First-principles data

| crystal | symmetry | system | observed | theory | remark | result |
|---|---|---|---|---|---|---|
| Au3Sn2Sb (gold tin antimonide) | C2/c, No. 15 | (001) surface, t_film = 9.5 Å | - | HSE06 hybrid DFT | - | calculated band-gap energy 0.00 eV |
| Ag6CdHg2Sn3S6Se6 | P1 | - | - | r2SCAN meta-GGA | - | formation energy from the elements -0.31 eV per atom |
| intermetallic Hf2MoZn2 | Cmmm, No. 65 | - | - | GGA-PBEsol | - | Debye temperature from elastic wave velocities 233.0 K |
| aluminium | - | - | volume 16.60 Å³/atom (diffraction) | DFT-LDA | - | atomic volume 15.9 A^3/atom |
| Co3Si | Cmcm | (001) surface, 7.3 Å film | - | r2SCAN meta-GGA | - | total magnetic moment per atom 1.13 μB/atom |
| Hf2Zr2TiSe10 (hafnium zirconium titanium selenide) | P3m1, No. 156 | neutral antisite Ti on the Hf sublattice (site 1 of 2), supercell size: 45 atoms, reference: pure elements | - | r²SCAN+D3(BJ) | - | E_f 0.89 eV |
| intermetallic HfPd9Zn2 | P4/mmm, No. 123 | Ag incorporated on the Pd sublattice (site 2 of 4), sublattice concentration 1/36 | - | r2SCAN meta-GGA | - | near-Fermi-level density of states (DOS, window half-width ≈ 0.4 eV) 0.733 states/eV per atom |
| CdHg2Te3 (cadmium mercury telluride) | F222, No. 22 | (110) surface, t_film = 9.0 Å | - | GGA-PBEsol | - | near-Fermi-level density of states (DOS, window half-width ≈ 0.2 eV) 0.212 states/eV per atom |
| Ga2B2As3Sb | P1, No. 1 | - | - | r2SCAN meta-GGA | - | length of lattice vector a 3.739 Å; lattice parameter b 6.536 Å; unit cell dimension c 6.633 Å; ρ 5.505 g/cc; average nearest-neighbour interatomic distance 2.210 Å; mean interatomic distance between gallium and its 4 nearest neighbouring atoms 2.460 Å |
| RbMoBr6 (rubidium molybdenum bromide) | R-3m, No. 166 | - | - | BEEF-vdW | - | calculated band-gap energy 0.00 eV |
| SnSi2Ge3 | C2/m, No. 12 | - | - | GGA-PBEsol | without LO-TO splitting | maximum zone-center phonon frequency (no LO-TO splitting) 443 cm⁻¹ |
| intermetallic SrMgPd | - | film, in (100) orientation,, around 8 Å in thickness | - | SCAN+rVV10 | - | near-Fermi-level density of states (DOS, window half-width ≈ 0.2 eV) 0.390 states/eV per atom |
| Ba3Pt7B2 (barium platinum boride) | C2/m, No. 12 | - | - | HSE06 hybrid DFT | - | near-Fermi-level density of states (DOS, window half-width ≈ 0.4 eV) 0.212 states/eV per atom |
| AgInP2Se6 | P-31c, No. 163 | 2D slab, 2-layer slab | - | r²SCAN+D3(BJ) | - | electron effective mass 0.21 mₑ |
| Cd4MnSe4Te | I-4 | I substituting for Te, 1 in 4 | - | GGA-PBEsol | doubtful: the moment doesn't fit the electron count, so bands are partly filled on this k-mesh | total spin moment ms of the cell 19.25 μ_B; max. atomic spin moment ms 4.123 μ_B |
| BiSbSe3 | Pmn21 | sheet, 1 layer | - | rVV10 | - | electron effective mass 0.15 mₑ |